compound	space group	case	observed	theory	remark	volume [Å³ per atom]
KTlCu$_{2}$BrCl$_{3}$	P1, triclinic	-	-	GGA-PBEsol	-	27
Pt$_{2}$Au$_{3}$	R-3m, rhombohedral	biaxially strained by -2% in the (0001) plane	-	GGA-PBEsol	-	16
AgPN2	I-42d	at 12 GPa	-	LDA	-	10
SrAsH	P2$_{1}$/m, monoclinic	-	-	HSE	-	22
β-Y2NCl3	C2/m	-	volume = 21.86 Å³/atom (diffraction)	PET-OMAD-S (machine-learned potential)	-	22
CuIn	P6/mmm, hexagonal	-	-	optB86b-vdW	-	19
InB$_{4}$NAs$_{4}$	R3m, rhombohedral	biaxially strained by -2.4% in the (10-10) plane	-	PBE0	-	14
Al$_{6}$P$_{5}$As	P-4m2, tetragonal	+1.6% strain applied along the [001] axis	-	WC	-	21
Ca$_{2}$AgGaTe$_{4}$	I-42m, tetragonal	-	-	GGA-PBEsol	-	36
PbMgSnS3	Imm2	-	-	revTPSS	-	23
Hf$_{4}$Mo	I4/m, tetragonal	-	-	vdW-DF3-opt1	-	20
Ba$_{3}$Lu$_{4}$O$_{9}$	R3, rhombohedral	-0.75% strain applied along the [1-100] axis	unstrained Ba3Lu4O9 (R3): volume = 16.24 Å³/atom (diffraction)	PET-OMat-S (machine-learned potential)	-	16
marcasite iron ditelluride	Pnnm, orthorhombic	-	volume = 21.44 Å³/atom (diffraction)	r²SCAN	-	21
SrMn$_{2}$P$_{2}$	P-3m1, trigonal	-	-	HISS	doubtful: it relaxed to a cell whose proportions differ from the given one's by over 8%	23
HfTiIr2	Imma	-	-	optB88-vdW	-	16
Mg$_{2}$LaY$_{3}$	P4/mmm, tetragonal	-	-	PET-OMat-S (machine-learned potential)	-	30